Simulation summary

crystal & space group & system & experimental value & functional & remark & computed E$_{gap}$ [eV] \\
\hline
ordered In$_{0.25}$Ga$_{0.375}$Al$_{0.375}$As & P3m1, trigonal & -2.4% biaxial strain in the (10-10) plane & - & HSE06 hybrid DFT & - & 1.01 \\
zinc telluride & P6$_{3}$/mmc, hexagonal & started as Cmcm & ZnTe (F-43m): band gap = 2.26 eV & vdW-DF-C09 & - & 0.00 \\
CdHg3ZnSe5 & Imm2 & - & - & DFT (PBEsol) & - & 0.00 \\
ordered Mg$_{0.75}$Zn$_{0.25}$Se$_{0.25}$S$_{0.5}$Te$_{0.25}$ & Pmm2, orthorhombic & Pmm2 order with 57% unlike pairs & - & HSE06 hybrid DFT & - & 2.27 \\
SbS$_{2}$ & C2/m, monoclinic & - & - & rev-vdW-DF2 & - & 0.64 \\
Nb-Mo-Cu-Al compound NbMoCu$_{3}$Al$_{3}$ & Pmm2, orthorhombic & - & - & HSE12 & - & 0.00 \\
K2SF2Cl4 & I4/mmm & on the lattice of K2SeF2Cl4 & - & TPSS & - & 2.16 \\
MoPF$_{6}$ & R$\bar{3}$, rhombohedral & - & - & MGGAC & - & 2.61 \\
Hf$_{3}$Ir$_{4}$Si$_{4}$ (hafnium iridium silicide) & Immm, orthorhombic & - & - & DFT (PBEsol) & - & 0.00 \\
La$_{2}$CrAlO$_{6}$ (lanthanum chromium aluminum oxide) & P4/mmm, tetragonal & - & - & HISS & not the ground state & 4.44 \\
Hf$_{5}$ZrO$_{3}$ (hafnium zirconium oxide) & R3, rhombohedral & - & - & DFT (PBEsol) & - & 0.00 \\
Ca$_{4}$Bi$_{2}$O (calcium bismuth oxide) & I4/mmm, tetragonal & +0.5% uniaxial strain along [100] & - & HSE06 hybrid DFT & - & 1.48 \\
CaLa$_{2}$Nb$_{2}$O$_{9}$ (calcium lanthanum niobium oxide) & I4/mmm, tetragonal & - & - & HSE06 hybrid DFT & - & 2.98 \\
NiAs-type niobium(II) sulfide & P6$_{3}$/mmc, hexagonal & -3% uniaxial strain along [1-100] & - & WC & - & 0.00 \\
Al$_{3}$Ga$_{4}$N$_{4}$P$_{3}$ & Imm2, orthorhombic & - & - & DFT (PBEsol) & - & 0.00 \\
Cd$_{2}$Zn$_{4}$STe$_{2}$Se$_{3}$ & Cm, monoclinic & -3% biaxial strain in the (001) plane & - & r2SCAN meta-GGA & - & 1.29 \\
Mn-Cu compound MnCu$_{5}$ & Cmmm, orthorhombic & - & - & r2SCAN meta-GGA & - & 0.00 \\
Ta-Ag compound Ta$_{3}$Ag$_{2}$ & I4/mmm, tetragonal & - & - & vdW-DF3-opt1 & - & 0.00 \\
C$_{2}$H$_{4}$Sb$_{4}$ & P2$_{1}$/c, monoclinic & -1% biaxial strain in the (010) plane & - & HSE12s & - & 0.00 \\
CuSnO2 & C2/m & - & - & r2SCAN+D3(BJ) & - & 0.59 \\
MnAgK$_{2}$Br$_{6}$ & C2/m & alternating spin-up and spin-down (010) planes & - & HSE06 hybrid DFT & - & 0.63 \\
LaMnAl6 & P4/mmm & on the lattice of SrMnAl6 & - & PBEsol+DMFT & - & 0.00 \\
BaCaCu8As4 & C2/m & on the lattice of BaCaCu8P4 & - & DFT (PBEsol) & - & 0.00 \\
SrAsP & Pna2$_{1}$, orthorhombic & - & - & DD-RSH-CAM & - & 1.80 \\
W$_{3}$GaC$_{2}$ (tungsten gallium carbide) & P6$_{3}$/mmc, hexagonal & at 12 GPa & - & OFR2 & - & 0.00 \\
Pt-Au-Ni-Ga compound PtAuNiGa & P4/nmm, tetragonal & - & - & HISS & - & 0.00 \\
InAl$_{5}$As$_{3}$P$_{3}$ & P3m1, trigonal & at 1.5 GPa & - & r2SCAN meta-GGA & - & 0.89 \\
lanthanum pyrosilicate & C2/m, monoclinic & at 10 GPa & - & GW (G0W0 from HSE06) & - & 7.06 \\
Ag2InAsS4 & I-4 & - & - & mTASK & - & 1.60 \\
ZnZrO3 & I4/mcm & - & - & HSE06 hybrid DFT & - & 2.09 \\
Ca-Co compound Ca$_{8}$Co & Fm$\bar{3}$m, cubic & -0.75% uniaxial strain along [110] & - & HSE06 hybrid DFT & - & 0.00 \\
TlTaF$_{6}$ (thallium tantalum fluoride) & R$\bar{3}$m, rhombohedral & - & - & AM05 & - & 6.08 \\